Simulation summary

Task: estimate the DFT (PBEsol) result for WAlSeS₃ [Amm2] (remark: doubtful: the cells may differ in a second way, such as a distortion that only some of them made, so their differences needn't come from the stated change).
Answer: density of states within about 0.4 eV of the Fermi level 0.382 states/eV per atom

Task: estimate the DFT (LDA) result for Cd₂Hg₂STe₃ [P3m1].
Answer: energy of formation -0.27 eV per atom

Task: estimate the DFT (LDA) result for Ag₂HgSnSe₂Te₂ [Fmm2].
Answer: energy of formation -0.12 eV per atom

Task: estimate the DFT (r2SCAN) result for LiBiOSe [P4/nmm] (-2.25% biaxial strain in the (001) plane).
Answer: lowest optical phonon at the zone centre (negative if imaginary) 50.57 cm⁻¹, mean electronic relative permittivity 7.621, long-wavelength refractive index (mean over directions) 2.761 and birefringence (extraordinary less ordinary index) -0.259

Task: estimate the PET-MAD-S 1.6 (machine-learned potential) result for TaWPd2 [P4mm].
Answer: lowest optical phonon at the zone centre (negative if imaginary) 121.2 cm⁻¹

Task: estimate the HLE17 result for HfTi₂SiO₈ [Cmm2] (at 6 GPa).
Answer: computed smallest direct gap 1.981 eV

Task: estimate the rSCAN result for ZrPtZn2 [F-43m] (remark: doubtful: it includes the strain energy of another functional's geometry).
Answer: energy of formation -0.64 eV per atom

Task: estimate the PET-OMAD-S (machine-learned potential) result for In2GaNAs2 [Imm2].
Answer: bulk modulus 73 GPa

Task: estimate the DFT (LDA) result for HfRu₂Cd [P4/mmm].
Answer: density of states within about 0.2 eV of the Fermi level 1.215 states/eV per atom, mean Fermi velocity 2.700 10⁵ m/s and largest spin moment on one atom 0.000 μB

Task: estimate the WC result for NbRu₃ [I4/mmm].
Answer: density of states within about 0.2 eV of the Fermi level 1.074 states/eV per atom and mean Fermi velocity 4.417 10⁵ m/s

Task: estimate the OFR2 result for Ti3CoIr2Al6 [Cmmm] (at 5 GPa).
Answer: density of states within about 0.4 eV of the Fermi level 0.631 states/eV per atom

Task: estimate the DFT (LDA) result for BaSrZr₂O₆ [Imm2] (remark: doubtful).
Answer: hole mass (harmonic mean over directions) 2.515 m_e

Task: estimate the DFT (r2SCAN) result for In4Al3P6As [R3m].
Answer: volume 23.8 Å³ per atom

Q: What does DFT (LDA) give for Cs2ZnF4 [I4/mmm] (remark: doubtful: it includes the strain energy of another functional's geometry)?
A: The energy of formation is -2.79 eV per atom.

Q: What does DFT (PBEsol) give for CV₂ [P-3m1]?
A: The density of states within about 0.2 eV of the Fermi level is 0.538 states/eV per atom and the mean Fermi velocity is 2.211 10⁵ m/s.

Q: What does hybrid DFT (HSE06) give for Al3PAsSb [Cm] (remark: without LO-TO splitting)?
A: The top optical phonon is 425 cm⁻¹.

Q: What does MACE-MPA-0 (machine-learned potential) give for LiZn₂AlO₄ [I-42m]?
A: The volume is 11.5 Å³ per atom.

Task: estimate the MS1 result for MgCuPd₂ [P4/mmm] (on the lattice of MgPtPd2).
Answer: density of states within about 0.2 eV of the Fermi level 0.404 states/eV per atom and mean Fermi velocity 6.565 10⁵ m/s

Q: What does DFT (r2SCAN) give for Na₂SrSbH [P4/mmm]?
A: The mean electron mass is 0.35 electron masses.

Task: estimate the GLLB-SC result for ZnGePAs [Cc].
Answer: hole mass (harmonic mean over directions) 0.165 m_e

Q: What does DFT (PBEsol) give for MgZn₂Se₃ [I-4m2] (-1% biaxial strain in the (001) plane) (remark: without LO-TO splitting)?
A: The top optical phonon is 326 cm⁻¹.

Task: estimate the DFT (PBEsol) result for NiB₄ [R-3m] (-1% biaxial strain in the (0001) plane).
Answer: density of states within about 0.2 eV of the Fermi level 0.171 states/eV per atom, energy relative to the unstrained cell 1.899 meV/atom and mean in-plane stress, positive in tension -4.217 GPa

Q: What does DFT (r2SCAN) give for KSr₂NSe [P4/mmm]?
A: The reflectance at 589 nm is 18.39 %, the refractive index at 589 nm is 2.428, the extinction coefficient at 589 nm is 0.386, the refractive index at 193 nm is 1.499 and the extinction coefficient at 193 nm is 1.239.

Task: estimate the DFT (LDA) result for TiPtNiZn [I-4m2].
Answer: computed band gap 0.00 eV

Task: estimate the hybrid DFT (HSE06) result for TiGeO₄ [I-4m2].
Answer: computed smallest direct gap 4.328 eV

Q: What does HSE12s give for Sn3Si2 [Imm2] (+1% uniaxial strain along [010])?
A: The energy relative to the unstrained cell is 0.892 meV/atom and the uniaxial stress, positive in tension is 1.005 GPa.

Task: estimate the DFT (LDA) result for Y2PtAg [Amm2] (remark: doubtful: it includes the strain energy of another functional's geometry).
Answer: energy of formation -0.78 eV per atom

Task: estimate the MACE-MPA-0 (machine-learned potential) result for NaBiHf₂O₆ [Imm2] (+2% uniaxial strain along [001]).
Answer: energy relative to the unstrained cell 2.660 meV/atom and uniaxial stress, positive in tension 3.136 GPa

Task: estimate the DFT (PBEsol) result for La₆MoO₁₂ [R-3] (+1.5% biaxial strain in the (10-10) plane, other dimensions held) (remark: without LO-TO splitting).
Answer: top optical phonon 690 cm⁻¹

Task: estimate the MACE-MPA-0 (machine-learned potential) result for Ag₁₀PtAu [Fmmm].
Answer: lowest optical phonon at the zone centre (negative if imaginary) 42.19 cm⁻¹

Task: estimate the DD-RSH-CAM result for MgZnO2 [R3m].
Answer: computed smallest direct gap 4.991 eV
As measured, MgZnO2 (alloy, P63mc) has a band gap of 4.5 eV (film).

Task: estimate the DFT (PBEsol) result for FrCs₂I₂Br [Cm].
Answer: mean electron mass 0.33 electron masses